Simulation summary

[r²SCAN] ZnPt(CN)3 (space group P21/m): net spin moment = 0.00 μB per atom
[r²SCAN] Ti5Sn2Si (space group I4/mcm): mass density = 6.02 g/cc, energy relative to the most stable decomposition products = -29 meV per atom, crystal binding energy relative to isolated atoms = 4.88 eV atom⁻¹, DOS at the Fermi level = 0.75 per eV per atom
[r2SCAN+rVV10] cubic Cs3Sb: net spin moment = 0.00 μB per atom
[r2SCAN0] RbBe2AlF8 (space group P-3): calculated smallest direct gap = 11.01 eV, mass density = 2.95 g/cc, energy relative to the most stable decomposition products = -2 meV per atom
[GGA-PBE] ScNiBe2 (space group Cmcm): net spin moment = 0.00 μB per atom
[r2SCAN0] ordered Cs0.5K0.5Cl (space group Fm-3m): net spin moment = 0.00 μB per atom
[GGA-PBE] Dy2AuAl6Si4 (space group R-3m): V/N = 19.8 Å3/atom; vs expt.: volume 19.61 Å³/atom (293 K, diffraction)
[r2SCAN+U fit to orders, Monte Carlo] FeIrF6 (space group R-3): Curie temperature from exchange parameters fitted to energies of magnetic configurations = 8 K
[r²SCAN] YAlC (space group Cmcm): V/N = 17.9 Å3/atom
[HSE06] CaMgS2 (space group R-3m): calculated bandgap energy = 3.78 eV
[r2SCAN+rVV10] UO2Cl (space group Pmma): net spin moment = 0.00 μB per atom
[HSE06] TiO2(B) (space group C2/m): calculated bandgap energy = 4.45 eV; vs expt.: band gap 3.0 eV (TiO2 (B), n-type)
[r2SCAN+U fit to orders] Mn2SiO4 (space group Fddd), transition: Néel: MFA antiferromagnetic transition temperature T_N by energy-mapping analysis = 152 K, Curie–Weiss temperature ΘCW from exchange parameters fitted to magnetic orderings = -144 K, spin-wave bandwidth from exchange constants fitted to magnetic orderings = 18 meV, spin-wave velocity vsw from exchange constants fitted to different magnetic orders = 5.3 km s⁻¹; vs expt.: Mn2SiO4 (orthorhombic, Pnma): Curie-Weiss temperature -163 K
[PBEsol+DMFT on the frontier bands at 600 K, paramagnetic] LuTiO3 (space group Pnma), bands: pbesol, kelvin: 600: Eg from paramagnetic frontier-band DMFT = 1.9 eV, single-axis long-lived local moment of the paramagnetic phase with the frontier bands treated in DMFT = 1 μB, instantaneous local magnetic moment along one axis from DMFT on the frontier bands = 1 μB
[r²SCAN] LiNbCoAl4 (space group P4/mmm), without spin polarization: mass density = 4.20 g/cc, crystal binding energy relative to isolated atoms = 4.20 eV atom⁻¹, DOS at the Fermi level = 0.30 per eV per atom
[the learned potential PET-OMATPES, at its own relaxed structure and not DFT's] KEuAu5Ge3 (space group P4/nmm): MLIP-relaxed volume = 21.93 Å3/atom, ML-potential formation energy at its own relaxed geometry = -0.390 eV atom⁻¹, ML-potential energy above competing phases at the potential's own optimised structure = 32 meV per atom